Formula, Space group, Method, Atomic volume [Å3/atom], experimental value
Y3Pd2 intermetallic, "R-3, No. 148", GGA-PBEsol, 23.6, -
Ba2GeS4, "Ama2, No. 40", GGA-PBE, 29.8, Ba2GeS4 (Pnma): volume 26.92 Å³/atom (diffraction)